Calculated properties

## AgTlTe (space group F-43m)
r2SCAN results
total (electronic + ionic) dielectric constant: 45.4

## Cs2Pd3Te4 (space group Fmmm)
r2SCAN+rVV10 results
total (electronic + ionic) dielectric constant: 10.8

## ScBiO3 (space group R3c)
r2SCAN results
total (electronic + ionic) dielectric constant: 35.4

## CaBa2B6O12 (space group R-3)
HSE06 results
total (electronic + ionic) dielectric constant: 7.5

## KCuAu2S2 (space group P2/c)
r2SCAN results
total (electronic + ionic) dielectric constant: 9.9

## AlIn2F9 (space group P321)
r2SCAN results
total (electronic + ionic) dielectric constant: 5.5

## alpha-GaPO4
PBEsol results
total (electronic + ionic) dielectric constant: 5.9
measured: static permittivity 6.1 (alpha-quartz type, single crystal, in the basal plane, 298 K, unclamped, at 1 kHz)

## Li2TiTeO6 (space group Pnn2)
HSE06 results
total (electronic + ionic) dielectric constant: 22.2

## WCsF7 (space group Pa-3)
r2SCAN results
total (electronic + ionic) dielectric constant: 5.4

## RhBiTe (space group P213)
r2SCAN results
total (electronic + ionic) dielectric constant: 41.7

## Ga2S3 (space group C2)
PBEsol results
total (electronic + ionic) dielectric constant: 10.6
measured: Ga2S3 (γ, F-43m): static permittivity 7.5 (298 K, infrared reflectivity)

## KLiSiF6 (space group P312)
r2SCAN results
total (electronic + ionic) dielectric constant: 4.6

## Cs3InGe3Cl12 (space group R3m)
r2SCAN+rVV10 results
total (electronic + ionic) dielectric constant: 11.6

## AgYS2 (space group R-3m)
r2SCAN+rVV10 results
total (electronic + ionic) dielectric constant: 21.5

## HfF4 (space group C2/c)
r2SCAN results
total (electronic + ionic) dielectric constant: 10.8

## RhAsSe (space group P213)
r2SCAN+rVV10 results
total (electronic + ionic) dielectric constant: 22.4

## La2O2(SO4) (space group C2/c)
r2SCAN+rVV10 results
total (electronic + ionic) dielectric constant: 13.8

## WTe2 (space group P63/mmc)
HSE06+D3 results
total (electronic + ionic) dielectric constant: 16.3

## CsSrBr3 (space group Pnma)
r2SCAN+rVV10 results
total (electronic + ionic) dielectric constant: 6.6

## Cs2Y2W3O13 (space group C2/c)
r2SCAN results
total (electronic + ionic) dielectric constant: 7.8

## HgLiB3O6 (space group P21)
HSE06 results
total (electronic + ionic) dielectric constant: 4.6

## Cs3Ta3O12B2 (space group P31m)
r2SCAN results
total (electronic + ionic) dielectric constant: 18.4

## ZnCsSb (space group P63/mmc)
r2SCAN+rVV10 results
total (electronic + ionic) dielectric constant: 12.6

## brannerite-type V2ZnO6
r2SCAN results
total (electronic + ionic) dielectric constant: 18.9
measured: static permittivity 14.6 (polycrystal, microwave dielectric measurement)